ordered GaTe0.5Se0.25S0.25 [P3m1] by PET-OMAD-S+D3(BJ) (machine-learned potential) => formation enthalpy -0.4 eV per atom
ordered In0.5Ga0.5P [Cm] by r2SCAN+D3(BJ) (remark: doubtful: it includes the strain energy of another functional's geometry) => formation enthalpy -0.3 eV per atom
TiPtSi2 [Pmn21] by DFT-PBEsol (remark: doubtful: it includes the strain energy of another functional's geometry) => formation enthalpy -0.7 eV per atom
Mg3RuC4 [Immm] by PET-OMat-S (machine-learned potential) => formation enthalpy 0.2 eV per atom
ordered Sn0.5Si0.5SSe [C2] by DFT-PBEsol => formation enthalpy -0.4 eV per atom
PbCaZrTiO6 [I-4] by DFT (r2SCAN) => formation enthalpy -3.1 eV per atom
BaSrCd4P4 [C2/m] by DFT-PBE (remark: doubtful: it includes the strain energy of another functional's geometry) => formation enthalpy -0.6 eV per atom
RuCuAl2 [P4/mmm] by DFT-PBE => formation enthalpy -0.5 eV per atom
RbKSr6 [P-6m2] by r2SCAN+D4 (remark: doubtful: it includes the strain energy of another functional's geometry) => formation enthalpy 0.1 eV per atom
HfSnS4 [C2/m] by PBE+D3(BJ) => formation enthalpy -1.1 eV per atom
ZrTaNb4N6 [Cm] by DFT-PBEsol => formation enthalpy -1.4 eV per atom
TiAsTe [Immm] by DFT (LDA) (remark: doubtful: it includes the strain energy of another functional's geometry) => formation enthalpy -0.8 eV per atom
ordered Hf0.5Zr0.5PI0.25Cl0.75, freestanding sheet by DFT-PBEsol => formation enthalpy -1.0 eV per atom
NbWS2Se2 [Pm] by r2SCAN+rVV10 (remark: doubtful: it includes the strain energy of another functional's geometry) => formation enthalpy -0.9 eV per atom
ordered Sc0.5In0.5N [Pmmn] by DFT (LDA) => formation enthalpy -1.1 eV per atom
InSc2N3 [Immm] by DFT-PBEsol => formation enthalpy -1.3 eV per atom
PdS2 (palladium disulfide) [Pbca] by DFT-PBE (remark: doubtful: it includes the strain energy of another functional's geometry) => formation enthalpy -0.3 eV per atom [expt.: formation enthalpy -19 kcal/mol, or -0.275 eV/atom]
TiMo3S8 [P-6m2] by rev-vdW-DF2 => formation enthalpy -1.1 eV per atom
SbNbSe4 [P2/m] by PBE+D3(BJ) => formation enthalpy -0.5 eV per atom
Ba2SrTi3O9 [P3m1] by DFT-PBE => formation enthalpy -3.1 eV per atom
orthorhombic PtSi [Pnma] by BLYP (remark: doubtful: it includes the strain energy of another functional's geometry) => formation enthalpy -0.4 eV per atom [expt.: formation enthalpy -120 kJ/mol (298.15 K)]
AgInSeS [I212121] by DFT-PBE => formation enthalpy -0.4 eV per atom
SnPb2HgSeTe3 [Pm] by SevenNet-0 (machine-learned potential) => formation enthalpy -0.3 eV per atom
pyrite-type iron ditelluride [Pa-3] by DFT-PBE => formation enthalpy -0.1 eV per atom [expt.: FeTe2 (ε, Pnnm): formation enthalpy -17.3 kcal/mol, or -0.25 eV/atom (298 K)]
B2 IrAl [Pm-3m] by PET-OMat-S (machine-learned potential) => formation enthalpy -1.0 eV per atom [expt.: formation enthalpy -185.5 kJ/mol (powder, direct synthesis calorimetry)]
3R-WS2 [R3m] by r2SCAN+rVV10 (remark: doubtful: it includes the strain energy of another functional's geometry) => formation enthalpy -1.0 eV per atom [expt.: WS2 (P63/mmc): formation enthalpy -259.41 kJ/mol (298 K)]
TiVMo6N8 [P-3m1] by DFT-PBEsol => formation enthalpy -0.9 eV per atom
Sr2N [R-3m] by DFT-PBE (remark: doubtful: it includes the strain energy of another functional's geometry) => formation enthalpy -0.5 eV per atom
ordered Cd0.25Hg0.25Mg0.375Zn0.125Se [Cm] by DFT-PBE => formation enthalpy -0.8 eV per atom
Hf2TiN3 [C2/m] by vdW-DF-cx (remark: doubtful: it includes the strain energy of another functional's geometry) => formation enthalpy -2.1 eV per atom
B4PN3 [P-43m] by DFT-PBE => formation enthalpy -0.5 eV per atom
Cs4F2ICl [P4/m] by SevenNet-l3i5 (machine-learned potential) => formation enthalpy -2.2 eV per atom